DFT results

V7Be [Pm-3] by PBE -> formation energy from the elements 0.0 eV atom⁻¹
Cu3AcTc4O12 [Im-3] by r2SCAN -> maximum local magnetic moment 1.48 Bohr magnetons, net magnetization 0.00 T, absolute DOS spin polarization at EF 0.0 %, energy of the lowest non-ferromagnetic order relative to the ferromagnetic state -41.3 meV per magnetic atom
BeB2O4 [I-42d] by r2SCAN -> net magnetization 0.0 μ_B/atom
Mn2Rh4AlSi [P4/mmm] by r2SCAN -> formation energy from the elements -0.8 eV atom⁻¹
CaO6 [C2/m] by r2SCAN -> formation energy from the elements -0.7 eV atom⁻¹
B2 caesium bromide by HSE06 -> computed direct band gap 5.60 eV; vs experimental value: band gap = 7.3 eV
BaCeN2 [P63/mmc] by HSE06 -> computed direct band gap 1.71 eV
Ti6Sb2H [P-4m2] by r2SCAN -> volume 16 A^3/atom
MoCl3 (molybdenum(III) chloride) [R-3c] by r²SCAN+U+rVV10 -> volume 23 A^3/atom; vs experimental value: MoCl3 (C2/c): volume = 22.32 Å³/atom (diffraction)
ScNi4B [P6/mmm] by r2SCAN -> volume 11 A^3/atom
PaNpF9 [P422] by HSE06 -> Eg (HSE06) 3.86 eV
YCo2B2 [P-1], without spin polarization by PBE -> mass per unit volume 6.44 g/cm³, cohesive energy 5.88 eV atom⁻¹, density of states at the Fermi level 0.52 per eV per atom
Sillén-type BaBiO2Br by vdW-DF3-opt2 -> formation energy from the elements -2.1 eV atom⁻¹
ZnPt3O4 [Cmmm], without spin polarization by r2SCAN -> mass per unit volume 11.74 g/cm³, cohesive energy 4.43 eV atom⁻¹, density of states at the Fermi level 0.11 per eV per atom
Cs3Li2Cl5 [P-4m2] by r2SCAN -> mass per unit volume 3.34 g/cm³, formation energy ΔEcp relative to the most competing phases 25 meV per atom, cohesive energy 3.34 eV atom⁻¹
La6CoSi3 [C2/m] by r2SCAN -> formation energy from the elements -0.5 eV atom⁻¹
Rb2NiPtF6 [P4/mmm] by r²SCAN+U -> mass per unit volume 5.92 g/cm³
ordered Hg0.75Cd0.25Sb [P21], without spin polarization by r2SCAN -> formation energy from the elements 0.0 eV atom⁻¹
CaMnSi [P4/nmm] by PBE -> formation energy from the elements -0.4 eV atom⁻¹
AgBe3S4 [R3m] by r²SCAN+rVV10 -> mass per unit volume 3.44 g/cm³, cohesive energy 4.24 eV atom⁻¹, density of states at the Fermi level 0.292 per eV per atom
K2ZrIrO6 [Fm-3m] by r2SCAN -> mass per unit volume 5.89 g/cm³, formation energy ΔEcp relative to the most competing phases -39 meV per atom, cohesive energy 5.22 eV atom⁻¹
Gd2Rh2Pd2P3 [I-4m2] by r2SCAN -> modulus of rigidity (G) 48 GPa, Young modulus 129 GPa
YHf2SbO8 [P1] by PBEsol -> volume 12 A^3/atom
CsCu2Cl3 [Cmcm] by r²SCAN+rVV10 -> formation energy from the elements -1.2 eV atom⁻¹